{"formula": "hexagonal Zr3PtRh2Zn3", "sg": "P-62m", "case": "on the lattice of Zr3PtNi2Zn3", "xc": "DFT (r2SCAN)", "computed band gap [eV]": 0.00}
{"formula": "rhombohedral ordered ZnAl0.5Ga1.5O4", "sg": "R-3m", "xc": "M06-SX", "computed smallest direct gap [eV]": 5.299}
{"formula": "tetragonal CaCuGe", "sg": "P4/nmm", "xc": "DFT (r2SCAN)", "remark": "without LO-TO splitting", "highest zone-center phonon [cm⁻¹]": 218}
{"formula": "Y4PdZn", "sg": "P4/mmm", "xc": "SevenNet-0 (machine-learned potential)", "lowest optical phonon at the zone centre (negative if imaginary) [cm⁻¹]": 39.67}
{"formula": "monoclinic Ga3BAsSb2P", "sg": "Pm", "xc": "r2SCAN+SOC", "formation energy [eV per atom]": -0.10}
{"formula": "monoclinic NaLiBF5", "sg": "C2/c", "xc": "evGW0@r2SCAN", "computed band gap [eV]": 12.60}
{"formula": "cubic BeO", "sg": "Pm-3n", "case": "at 15 GPa", "measured": "BeO (P63mc) at ambient pressure: band gap 10.5 eV (300 K, average over anisotropy)", "xc": "DFT (LDA)", "computed smallest direct gap [eV]": 5.670}
{"formula": "monoclinic V3GaO8", "sg": "Cm", "case": "-2.4% uniaxial strain along [010]", "xc": "r2SCAN+D3(BJ)", "magnetic moment [μB per atom]": 0.17}
{"formula": "orthorhombic SnSe2", "sg": "Fdd2", "measured": "SnSe2 (trigonal, P-3m1): band gap 0.97 eV (indirect)", "xc": "hybrid DFT (HSE06)", "computed band gap [eV]": 2.44}
{"formula": "triclinic SnHfSiGeO7", "sg": "P1", "case": "-2.4% uniaxial strain along [001]", "xc": "rev-vdW-DF2", "volume [Å³ per atom]": 13.2}
{"formula": "tetragonal Rb2CdCl2Br2", "sg": "I4/mmm", "xc": "WC", "shear modulus (Hill average) [GPa]": 6.72, "Young's modulus (Hill average) [GPa]": 17.90, "elastic constant C11 [GPa]": 40.12, "elastic constant C12 [GPa]": 6.71, "elastic constant C13 [GPa]": 8.89}
{"formula": "tetragonal SiCl4", "sg": "I-42m", "xc": "rVV10", "volume [Å³ per atom]": 27.3}
{"formula": "Sr3Sc4O9", "sg": "R3", "xc": "SOGGA", "remark": "doubtful", "hole mass (harmonic mean over directions) [m_e]": 3.612}
{"formula": "orthorhombic CaLaIn4", "sg": "Imm2", "xc": "HISS", "remark": "without LO-TO splitting", "highest zone-center phonon [cm⁻¹]": 167}
{"formula": "hexagonal SO3", "sg": "P6_322", "measured": "SO3 (Pna21): volume 14.34 Å³/atom (diffraction)", "xc": "DFT-PBEsol", "volume [Å³ per atom]": 7.5}
{"formula": "tetragonal Y2CuZnP2O2", "sg": "P-4m2", "case": "on the lattice of Y2CuZnAs2O2", "xc": "PBEsol+U", "density of states within about 0.2 eV of the Fermi level [states/eV per atom]": 0.205}